Simulation summary

Task: estimate the LAK result for SnTe in Cmc21 (remark: doubtful: it includes the strain energy of another functional's geometry).
Answer: formation energy from the elements -0.13 eV per atom
Measurements on SnTe (NaCl structure (B1), Fm-3m) find a formation enthalpy of -61.2 kJ/mol (298 K).

Task: estimate the r²SCAN result for SrPd₂SnP in No. 107.
Answer: mean atomic volume 20.6 Å3/atom

Q: What does LAK give for Au2Cu3 in I4/mmm (at 12 GPa)?
A: The electronic DOS in a window of about ±0.2 eV centered on the Fermi energy is 0.259 states/eV per atom.

Task: estimate the SCAN result for Nb₂PtSi₂ in No. 71.
Answer: mean atomic volume 15.1 Å3/atom

Task: estimate the HSE06 result for CsRbThSrS₄ in No. 10 (remark: without LO-TO splitting).
Answer: maximum zone-center phonon frequency (no LO-TO splitting) 290 cm⁻¹

Task: estimate the HSE06 result for yttrium pentaphosphide in No. 11 (+1.6% uniaxial strain along [010]).
Answer: lowest zone-centre optic mode frequency (negative when imaginary) 105.2 cm⁻¹

Task: estimate the HSE06+D3(BJ) result for TiZr₂Se₃S₃ in No. 1.
Answer: calculated band gap 0.60 eV

Task: estimate the mBEEF result for A15 Mo₃Al in No. 223.
Answer: formation energy from the elements -0.26 eV per atom

Q: What does PBEsol give for HfAu₄Ga in No. 65?
A: The longitudinal sound velocity vl (polycrystalline) is 3.448 km/s, the polycrystalline shear wave velocity is 1.338 km/s and the Debye characteristic temperature from elastic data is 174.7 K.

Task: estimate the rVV10 result for TiSnTaSe₆ in No. 156 (+1% biaxial strain in the (10-10) plane).
Answer: lowest zone-centre optic mode frequency (negative when imaginary) 17.30 cm⁻¹

Q: What does AM05 give for Cd3ZnSe4 in P-43m?
A: The formation energy from the elements is -0.60 eV per atom.

Task: estimate the r²SCAN result for manganese monotelluride in No. 36 (-2.4% biaxial strain in the (100) plane).
Answer: mean atomic volume 30.8 Å3/atom
Experimentally, unstrained MnTe (P63/mmc) has a volume of 25.08 Å³/atom (diffraction).